Formula, Space group, Case, Method, Remark, Result, measured
orthorhombic ZrGe3O8, Cmmm, using the ZrTi3O8 cell parameters, GGA-PBE, -, nearest-neighbor distance averaged over all atoms 1.962 Å; average distance from the Ge site to its 6 nearest neighbors 1.979 Å, -
hexagonal ordered Ge1.5Si1.5N4, P-6, (0001)-plane biaxial strain: +3%, GGA-PBEsol, -, conduction-band effective mass 0.34 m_0, -
HfSnO4, Cmmm, -, HSE06@PBE, -, calculated band gap Eg 4.18 eV, -
SrCdF4, P4/mmm, -, r2SCAN meta-GGA, -, calculated band gap Eg 4.73 eV, -
monoclinic ordered Hf0.25Zr0.5Ti0.25Si, Pm, -, PET-OMat-S (machine-learned potential), without LO-TO splitting, top zone-centre optical mode 401 cm-1, -
monoclinic In2GeSiO7, Cm, (100)-plane biaxial strain: +1.5%, GW (G0W0 from PBE), -, calculated band gap Eg 3.83 eV, -
orthorhombic W2MoReS8, Imm2, uniaxial strain ε = -1.2% along [100], GFN1-xTB (tight binding), doubtful: it relaxed to a cell whose proportions differ from the given one's by over 8%, V/N 17.1 Å^3/atom, -
rutile HfO2, P42/mnm, "+1.6% biaxial strain in the (001) plane, other dimensions held", DFT-LDA, -, directional harmonic mean hole mass ⟨1/mh*⟩⁻¹ 2.003 m_0; strain energy Es 8.660 meV/atom; half-trace of the in-plane stress tensor (compression negative) 7.484 GPa, -
tetragonal ordered PbS0.5Se0.5, P4/mmm, uniaxial strain ε = +2% along [001], LAK, -, V/N 30.2 Å^3/atom, -
cubic Sr2ZrGeO6, Fm-3m, -, GGA-PBEsol, -, "calculated direct gap Eg,dir 4.300 eV", -
monoclinic dicopper tin trisulfide, -, -, PET-OMAD-S (machine-learned potential), -, V/N 19.5 Å^3/atom, "volume 20.06 Å³/atom (293 K, diffraction)"
tetragonal ordered Mg0.5Cd0.5O, P4/mmm, -, RPBE, -, calculated band gap Eg 0.41 eV, -
orthorhombic ordered Ba0.5Sr0.5TiO3, Amm2, -, SevenNet-0+D3(BJ) (machine-learned potential), -, formation energy per atom -3.25 eV per atom, -
orthorhombic ordered TiSi0.5Ge0.5, Pmmm, "under biaxial strain of -1.5% in the (001) plane, other dimensions fixed", DFT-LDA, -, "near-Fermi-level density of states (DOS, window half-width ≈ 0.2 eV) 0.570 states/eV per atom; strain energy Es 8.091 meV/atom; half-trace of the in-plane stress tensor (compression negative) -6.113 GPa", -
tetragonal ordered CdSe0.2Te0.8, I-4, -, GGA-PBE, -, V/N 35.4 Å^3/atom, -
monoclinic Ge2Sb2Te5 (GST225), Cm, uniaxial strain ε = +3% along [001], MACE-MPA-0 (machine-learned potential), -, V/N 33.0 Å^3/atom, -